r²SCAN+D3(BJ) run on CdHg2S3 [I-4m2, No. 119], neutral sulfur vacancy (next to 2 Cd and 2 Hg), 30 atoms per supercell finished: theoretical largest gap near EF = 1.080 eV, theoretical highest occupied to lowest unoccupied eigenvalue gap = 1.080 eV
HSE06 hybrid DFT run on AsPSnZn [I212121, No. 24] finished: theoretical largest gap near EF = 1.173 eV, theoretical highest occupied to lowest unoccupied eigenvalue gap = 1.173 eV
PBE0-1/3 run on CaLa2ZrO6 [R3], Ce substituting for La (site 2 of 2), 1 in 6 (remark: doubtful) finished: theoretical largest gap near EF = 5.446 eV
HISS run on MnNa2Se4Si [P-4, No. 81] finished: theoretical largest gap near EF = 3.546 eV, theoretical highest occupied to lowest unoccupied eigenvalue gap = 3.546 eV, max. atomic spin moment ms = 4.550 μ_B
M08-SO run on cubic Mg3N2, strontium atom occupying a magnesium lattice site, substituted fraction x = 1/24 finished: theoretical largest gap near EF = 5.013 eV, theoretical highest occupied to lowest unoccupied eigenvalue gap = 5.013 eV [observed: undoped Mg3N2 (anti-bixbyite, Ia-3): band gap = 2.8 eV]
AM05+U run on Mg3O8V2 [Cmce, No. 64], copper atom occupying a vanadium lattice site, substituted fraction x = 1/4 (remark: doubtful) finished: theoretical largest gap near EF = 2.397 eV [observed: undoped Mg3O8V2 (Cmce): optical gap = 3.85 eV (fundamental absorption boundary, optical absorption)]
evGW@r²SCAN run on AgCd2GaS2Se2 [Cm, No. 8] finished: theoretical largest gap near EF = 0.911 eV, theoretical highest occupied to lowest unoccupied eigenvalue gap = 0.911 eV
r2SCAN meta-GGA run on PdRb2SSe [Imm2, No. 44], neutral palladium vacancy, 35 atoms per supercell (remark: doubtful: the run may have ended in a false, metastable or unconverged electronic or spin state) finished: theoretical largest gap near EF = 0.516 eV, theoretical highest occupied to lowest unoccupied eigenvalue gap = 0.475 eV
r²SCAN+rVV10 run on SrBi2O4 [C2/m], Y substituting for Bi (site 1 of 2), 25% Y finished: theoretical largest gap near EF = 2.754 eV, theoretical highest occupied to lowest unoccupied eigenvalue gap = 2.754 eV
DD-r²SCANH run on Cd3HgTe6Zn2 [Pm, No. 6] finished: theoretical largest gap near EF = 1.440 eV, theoretical highest occupied to lowest unoccupied eigenvalue gap = 1.440 eV
r²SCAN+D3(BJ) run on GeSSe, arsenic atom occupying a selenium lattice site in a sheet, doped with 5.56% arsenic finished: theoretical largest gap near EF = 0.834 eV, theoretical highest occupied to lowest unoccupied eigenvalue gap = 0.000 eV
HSE06 hybrid DFT run on Be2MgSe3 [Cc, No. 9] finished: theoretical largest gap near EF = 3.531 eV, theoretical highest occupied to lowest unoccupied eigenvalue gap = 3.531 eV
HSE06 hybrid DFT run on scrutinyite (O2Pb), lutetium atom occupying a lead lattice site, substituted fraction x = 1/16 finished: theoretical largest gap near EF = 0.725 eV, theoretical highest occupied to lowest unoccupied eigenvalue gap = 0.725 eV, net spin magnetisation per cell = 1 μ_B, max. atomic spin moment ms = 0.489 μ_B [observed: undoped O2Pb (β, P42/mnm): optical gap = 1.7 eV]
HSE06 hybrid DFT run on Gd2Ge2O7 [P1, No. 1], neutral gadolinium vacancy (site 1 of 4), 44 atoms per supercell finished: theoretical largest gap near EF = 2.720 eV, theoretical highest occupied to lowest unoccupied eigenvalue gap = 0.244 eV, net spin magnetisation per cell = 48 μ_B, max. atomic spin moment ms = 6.942 μ_B
HSE06 hybrid DFT run on chalcopyrite CuInS2 [I-42d] finished: theoretical largest gap near EF = 1.315 eV, theoretical highest occupied to lowest unoccupied eigenvalue gap = 1.315 eV [observed: band gap = 1.55 eV (chalcopyrite)]
HSE06 hybrid DFT run on Sc2InN3 [Pmmm], neutral N interstitial, 24-atom cell (remark: doubtful) finished: theoretical largest gap near EF = 0.822 eV
DD-RSH-CAM run on BaBiMg2Sb [P3m1, No. 156] finished: theoretical largest gap near EF = 1.287 eV, theoretical highest occupied to lowest unoccupied eigenvalue gap = 1.287 eV
r2SCAN meta-GGA run on AlBGaP3 [Cm, No. 8], neutral lithium interstitial, 36 atoms per supercell finished: theoretical largest gap near EF = 1.190 eV, theoretical highest occupied to lowest unoccupied eigenvalue gap = 0.000 eV
HSE06 hybrid DFT run on ordered TlTe0.5S1.5 [Pnma, No. 62], cadmium atom occupying a thallium lattice site, substituted fraction x = 1/8 finished: theoretical largest gap near EF = 0.421 eV, theoretical highest occupied to lowest unoccupied eigenvalue gap = 0.000 eV [observed: undoped TlTe0.5S1.5 (Pnma): smallest direct gap = 1.61 eV (UV/Vis/NIR absorption)]
DD-RSH-CAM run on Ca2MgO3 [P-3m1, No. 164] finished: theoretical largest gap near EF = 7.585 eV, theoretical highest occupied to lowest unoccupied eigenvalue gap = 7.585 eV
HSE06 hybrid DFT run on HfMgO3 [R-3, No. 148], neutral magnesium vacancy, 70 atoms per supercell finished: theoretical largest gap near EF = 5.501 eV, theoretical highest occupied to lowest unoccupied eigenvalue gap = 0.354 eV, net spin magnetisation per cell = 2 μ_B, max. atomic spin moment ms = 0.483 μ_B
GW (G0W0 from r²SCAN) run on Cu2S3Si [Cm, No. 8] finished: theoretical largest gap near EF = 1.882 eV, theoretical highest occupied to lowest unoccupied eigenvalue gap = 1.882 eV [observed: Cu2S3Si (phase not stated): band gap = 2.56 eV]
HSEsol run on Ca2I6Mn, sulfur atom occupying an iodine lattice site in a sheet, substituted fraction x = 1/24 finished: theoretical largest gap near EF = 2.714 eV, theoretical highest occupied to lowest unoccupied eigenvalue gap = 1.335 eV, net spin magnetisation per cell = 19 μ_B, max. atomic spin moment ms = 4.554 μ_B
HSE06 hybrid DFT run on Cd2O5U [C2/c, No. 15] finished: theoretical largest gap near EF = 3.854 eV, theoretical highest occupied to lowest unoccupied eigenvalue gap = 3.854 eV
HSE06 hybrid DFT run on ordered Ge0.2Si0.8 [I-4m2, No. 119] finished: theoretical largest gap near EF = 1.081 eV, theoretical highest occupied to lowest unoccupied eigenvalue gap = 1.081 eV [observed: Ge0.2Si0.8 (alloy, amorphous): optical gap = 1.62 eV (film, hydrogenated (a-Si1-xGex:H), glow discharge)]
HSE06 hybrid DFT run on fergusonite LuNbO4 [C2/c], P substituting for O (4-fold site), 3.12% P finished: theoretical largest gap near EF = 1.819 eV, theoretical highest occupied to lowest unoccupied eigenvalue gap = 1.819 eV, net spin magnetisation per cell = 1 μ_B, max. atomic spin moment ms = 0.416 μ_B
HSE06 hybrid DFT run on Mg3Cd2Zn3Se8 [Pm] finished: theoretical largest gap near EF = 2.336 eV, theoretical highest occupied to lowest unoccupied eigenvalue gap = 2.336 eV
DD-r²SCANH run on Ga2In4SSe5 [P3m1, No. 156], neutral gallium antisite on the indium site (site 1 of 4), 36 atoms per supercell finished: theoretical largest gap near EF = 1.527 eV, theoretical highest occupied to lowest unoccupied eigenvalue gap = 1.527 eV
r2SCAN meta-GGA run on CdN2Si [Pna21, No. 33] finished: theoretical largest gap near EF = 1.986 eV, theoretical highest occupied to lowest unoccupied eigenvalue gap = 1.986 eV
HISS run on Cd2S3SeZn2 [Amm2, No. 38] finished: theoretical largest gap near EF = 2.515 eV, theoretical highest occupied to lowest unoccupied eigenvalue gap = 2.515 eV
DD-r²SCANH run on Cd5S7SeZn3 [P3m1, No. 156], neutral cadmium vacancy (site 3 of 5), 48 atoms per supercell finished: theoretical largest gap near EF = 1.640 eV, theoretical highest occupied to lowest unoccupied eigenvalue gap = 0.000 eV
HSE06 hybrid DFT run on α-Ga2O3, selenium atom occupying an oxygen lattice site, substituted fraction x = 1/24 finished: theoretical largest gap near EF = 3.183 eV, theoretical highest occupied to lowest unoccupied eigenvalue gap = 3.183 eV [observed: undoped Ga2O3 (α, corundum, R-3c): band gap = 5.1 eV]